DFT results

strontium indium aluminum oxide (SrInAlO4) [Pnma]
functional: r²SCAN
calculated direct gap Eg^dir: 3.53 eV

ScHfGe2N5 [C2/m]
functional: r²SCAN
net magnetization: 0.0 μB/atom

calcium lanthanum oxide (Ca2La2O5) [P-3]
functional: the learned potential PET-MAD, at its own relaxed structure and not DFT's
mean atomic volume of the MLFF-optimized structure: 15.59 Å³ per atom
MLIP formation energy (MLIP-relaxed structures): -3.430 eV/atom
formation energy with respect to competing phases, with relaxations and energies from the same ML interatomic potential: 50 meV atom⁻¹

intermetallic Ni2WAl [P-1]
functional: r²SCAN
remark: the magnetic order is undecided
largest atomic magnetic moment: 0.30 μB
volume magnetization μ0M: 0.02 T
magnitude of the spin polarization at the Fermi level: 17 %
energy gain of the FM state over the most stable alternative spin configuration: 0.0 meV per magnetic atom

MoO3 [I23]
functional: r2SCAN+U
bulk modulus: 43 GPa

ruthenium oxide (Ru2O5) [C2/c]
functional: r2SCAN+rVV10
modulus of rigidity: 98 GPa
E-modulus: 248 GPa

dicopper selenide [P-1], without spin polarization
functional: r2SCAN+rVV10
volume per atom: 16 Å³ per atom
measured: Cu2Se (F-43m): volume 16.60 Å³/atom (diffraction)

lithium manganese niobium oxide (Li3MnNb3O7) [P3m1]
functional: r2SCAN+U
ΔHf: -2.5 eV/atom

Y8MnFe4Sc2GaO24 [P21/c]
functional: r²SCAN
net magnetization: 0.1 μB/atom

Mo2Mn2C [Fd-3m]
functional: r²SCAN
calculated energy gap: 0.0 eV

zinc aluminum tin oxide (ZnAl2SnO5) [Cm]
functional: r2SCAN+rVV10
ΔHf: -2.5 eV/atom

SmCu3ScTc3O12 [R-3]
functional: r2SCAN+U+rVV10
volume per atom: 11 Å³ per atom

PtAu2O5 [P21/c]
functional: r²SCAN
ΔHf: -0.3 eV/atom

strontium manganese oxide (SrMnO2) [P3m1]
functional: r2SCAN+U, by a search for non-collinear orders
net magnetic moment (non-collinear calculation): 0.00 μB per formula unit

Rb8Sr6Lu6SnTe7O42 [P-1]
functional: r²SCAN
modulus of rigidity: 92 GPa
E-modulus: 228 GPa

osmium(IV) sulfide [Pnnm]
functional: r2SCAN+rVV10
volume per atom: 15 Å³ per atom
measured: OsS2 (Pa-3): volume 14.79 Å³/atom (diffraction)